{"compound": "NaTa3O8", "space_group": "Ibam", "method": "r2SCAN meta-GGA", "bulk modulus K [GPa]": 216}
{"compound": "Ta5W", "space_group": "C2/m", "system": "(310) surface", "method": "r2SCAN+rVV10", "WF [eV]": 4.94}
{"compound": "Ba₃SrNb₂O₉", "space_group": "P3̄m1", "method": "r2SCAN meta-GGA", "cell volume per atom [A^3/atom]": 15.7, "experimental value": "Ba3SrNb2O9 (P63/mmc): volume = 16.33 Å³/atom (diffraction)"}
{"compound": "Mn₃Pt₁₂Ga", "space_group": "P4/mmm", "method": "r2SCAN meta-GGA", "cell volume per atom [A^3/atom]": 14.9}
{"compound": "K₂Se₅", "space_group": "P2₁2₁2₁", "method": "a fit to the RPA's screening (on r2SCAN's bands)", "screening wavenumber [Å⁻¹]": 1.15}
{"compound": "BiNiO(AsO₄)", "space_group": "P1̄", "method": "HSE06 hybrid DFT", "phonon mean free path at which the normalized cumulative κL reaches 0.5 (BTE with HSE06, T = 300 K) [nm]": 47.6, "relative weight of the four-phonon channel in the scattering of phonons that carry heat, from HSE06-based Boltzmann transport at 300 K [%]": 5.9, "κL enhancement of the isotopically pure crystal over natural abundance at 300 K in HSE06 [%]": 0.17}
{"compound": "NaAl₅Ti₂O₁₂", "space_group": "Pbam", "method": "r2SCANh", "remark": "without LO-TO splitting", "maximum zone-center phonon frequency (no LO-TO splitting) [1/cm]": 937}
{"compound": "NaMnCl₄", "space_group": "C2/c", "method": "Boltzmann equation in r2SCAN+rVV10", "ratio of coherence conductivity κc to total lattice thermal conductivity κL at 300 K (BTE with the r2SCAN functional) [%]": 15.65, "mean phonon Γ/ω (r2SCAN+vdW, 300 K) [%]": 5.0}